Simulation summary

PBE+D3(BJ) predicts that MoWS2Se2 (space group P-6m2) (remark: without LO-TO splitting) has a maximum zone-center phonon frequency (no LO-TO splitting) of 455 cm⁻¹.

PBEsol gives SnSi4C5 (space group P3m1) (uniaxially strained by +3% along [11-20]) (remark: without LO-TO splitting) a maximum zone-center phonon frequency (no LO-TO splitting) of 905 cm⁻¹.

Experiment gives H2NiO2 (P-3m1) a highest zone-centre phonon of 3636 cm⁻¹ (beta, brucite type, powder, 300 K, FTIR transmission). LDA predicts that theophrastite (H2NiO2) (remark: without LO-TO splitting) has a maximum zone-center phonon frequency (no LO-TO splitting) of 3473 cm⁻¹.

r²SCAN+D3(BJ) predicts that SnF2Br2 (space group Cmmm) ((010) in-plane biaxial strain of -2.4%) (remark: without LO-TO splitting) has a maximum zone-center phonon frequency (no LO-TO splitting) of 531 cm⁻¹.

SevenNet-l3i5 (machine-learned potential) gives HfWMo2N4 (space group P2/m) (remark: without LO-TO splitting) a maximum zone-center phonon frequency (no LO-TO splitting) of 604 cm⁻¹.

rigid-ion Morse (force field) gives ZnMgO2 (space group P-4m2) ((100) in-plane biaxial strain of +2.4%) (remark: without LO-TO splitting) a maximum zone-center phonon frequency (no LO-TO splitting) of 588 cm⁻¹.

PBE gives Ti2ZrPb3O9 (space group P4/mmm) (remark: without LO-TO splitting) a maximum zone-center phonon frequency (no LO-TO splitting) of 704 cm⁻¹.

PBEsol gives Ge3Si5 (space group Pmm2) ((001) in-plane biaxial strain of +4.5%) (remark: without LO-TO splitting) a maximum zone-center phonon frequency (no LO-TO splitting) of 441 cm⁻¹.

As measured, CdTe (F-43m) has a highest zone-centre phonon of 141 cm⁻¹ (Raman scattering). MACE-MPA-0 (machine-learned potential) predicts that B1 cadmium(II) telluride (remark: without LO-TO splitting) has a maximum zone-center phonon frequency (no LO-TO splitting) of 50 cm⁻¹.

PET-MAD-S 1.6 (machine-learned potential) predicts that GeSn5N8 (space group Pm) (remark: without LO-TO splitting) has a maximum zone-center phonon frequency (no LO-TO splitting) of 817 cm⁻¹.

LDA gives GaIn3As4 (space group P-43m) (lattice fixed to that of In3GaSb4) (remark: doubtful; without LO-TO splitting) a maximum zone-center phonon frequency (no LO-TO splitting) of 156 cm⁻¹.

MACE-MPA-0+D3(BJ) (machine-learned potential) gives SnAl2O5 (space group Pnma) (remark: without LO-TO splitting) a maximum zone-center phonon frequency (no LO-TO splitting) of 953 cm⁻¹.

MACE-MPA-0 (machine-learned potential) gives NbTi2PbO6 (space group P4/mmm) (remark: without LO-TO splitting) a maximum zone-center phonon frequency (no LO-TO splitting) of 765 cm⁻¹.

Stillinger-Weber (force field) gives Zn4SSe2Te (space group P3m1) (remark: without LO-TO splitting) a maximum zone-center phonon frequency (no LO-TO splitting) of 424 cm⁻¹.

PBE predicts that ZnLiPt2 (space group P4/mmm) (remark: without LO-TO splitting) has a maximum zone-center phonon frequency (no LO-TO splitting) of 442 cm⁻¹.

SevenNet-l3i5 (machine-learned potential) predicts that Sr3CoFe2O6 (space group P4/mmm) (remark: without LO-TO splitting) has a maximum zone-center phonon frequency (no LO-TO splitting) of 414 cm⁻¹.

MACE-MPA-0 (machine-learned potential) predicts that CoAgAl2 (space group P4/mmm) (+2% uniaxial strain along [001]) (remark: without LO-TO splitting) has a maximum zone-center phonon frequency (no LO-TO splitting) of 332 cm⁻¹.

When unstrained Si (Fd-3m) is measured, the highest zone-centre phonon is 520 cm⁻¹ (Raman scattering). LDA predicts that BC8 elemental silicon ((001) in-plane biaxial strain of -2%) (remark: without LO-TO splitting) has a maximum zone-center phonon frequency (no LO-TO splitting) of 502 cm⁻¹.

PET-OMat-S (machine-learned potential) gives ZnLa (space group Pm-3m) (lattice fixed to that of YZn) (remark: without LO-TO splitting) a maximum zone-center phonon frequency (no LO-TO splitting) of 149 cm⁻¹.

SevenNet-l3i5 (machine-learned potential) predicts that HgNb (space group Pmma) (remark: doubtful: it relaxed to a cell whose proportions differ from the given one's by over 8%; without LO-TO splitting) has a maximum zone-center phonon frequency (no LO-TO splitting) of 186 cm⁻¹.

PBEsol gives barium aluminum tantalate (space group Fm-3m) (remark: doubtful; without LO-TO splitting) a maximum zone-center phonon frequency (no LO-TO splitting) of 780 cm⁻¹.

PET-OMat-S (machine-learned potential) predicts that CoW3Si8 (space group Immm) (remark: without LO-TO splitting) has a maximum zone-center phonon frequency (no LO-TO splitting) of 429 cm⁻¹.

PBEsol gives thallous chloride (space group Cmcm) (remark: without LO-TO splitting) a maximum zone-center phonon frequency (no LO-TO splitting) of 111 cm⁻¹.

LAK predicts that Mg3Pd (space group Pm-3m) (remark: without LO-TO splitting) has a maximum zone-center phonon frequency (no LO-TO splitting) of 319 cm⁻¹.